| compound | symmetry | system | functional | remark | result | observed |
|---|---|---|---|---|---|---|
| chalcopyrite GeP2Zn | #122 | uniaxially strained by +2% along [110] | PET-OMAD-S (machine-learned potential) | - | volume 19.9 A^3/atom | unstrained GeP2Zn (I-42d): volume = 20.05 Å³/atom (diffraction) |
| AuMgP | #194 | - | SCAN | - | formation energy per atom -0.42 eV per atom | - |
| CrNi2In | Pm-3m | on the lattice of CrNi2Al | PBEsol | - | mean NN distance 2.383 angstrom; average nearest-neighbor distance at the 8-coordinate In site 2.574 angstrom | - |
| IrMnTi | #74 | - | PBEsol | - | magnetic moment 0.00 Bohr magnetons per atom | - |
| SnB2ZrO6 | R-3 | - | MACE-MPA-0 (machine-learned potential) | - | volume 12.6 A^3/atom | - |
| GeH3Cl | Cmc21 | on the lattice of SiH3Cl | TASK | doubtful | direction-averaged hole mass m_h (harmonic mean) 1.768 m_0 | - |
| PbPt3SbZn | #38 | - | vdW-DF2 | - | density of states N(E) averaged over approximately E_F ± 0.4 eV 0.375 states/eV per atom | - |
| GeP | #164 | - | rev-vdW-DF2 | - | volume 20.4 A^3/atom | GeP (C2/m): volume = 20.75 Å³/atom (90 K, diffraction) |